Simulation summary

Al4NAs3 [Pmm2, #25] by PET-OMAD-S (machine-learned potential) => volume 19.0 Å³ per atom
Rh3Cr [Pm-3m, #221] by SevenNet-0 (machine-learned potential) => volume 13.8 Å³ per atom
SnSi6CGe6 [Cm, #8] by GFN1-xTB (tight binding) => volume 21.3 Å³ per atom
BaAgNaSe2 [Cmme] by HSE06 => volume 27.2 Å³ per atom
Ni8SbP2 [C2/m, #12] by HSE06 => volume 11.7 Å³ per atom
Au2MgCaSi2 [P-3m1, #164] by PBEsol => volume 18.6 Å³ per atom
LiBSe2 [I-42d, #122], -0.5% [001] uniaxial strain by MS0 => volume 17.6 Å³ per atom
CdPb5Se3Te3 [P3m1, #156], -3% isotropic strain within the (11-20) plane by GFN1-xTB (tight binding) => volume 27.0 Å³ per atom
BaHfAsPO8 [Cm], +2.4% biaxial strain in the (100) plane by HSE06 => volume 16.0 Å³ per atom
orthorhombic silicon disulfide by PBEsol+D3 (remark: doubtful: it relaxed to a cell whose proportions differ from the given one's by over 8%) => volume 22.8 Å³ per atom [lab value: volume 24.96 Å³/atom (diffraction)]
PtZrSi [Pnma, #62], +1.2% [100] uniaxial strain by PBEsol => volume 16.1 Å³ per atom [lab value: unstrained PtZrSi (Pnma): volume 16.17 Å³/atom (295 K, diffraction)]
PdMn2Ti3 [P4/mmm, #123] by r²SCAN => volume 13.9 Å³ per atom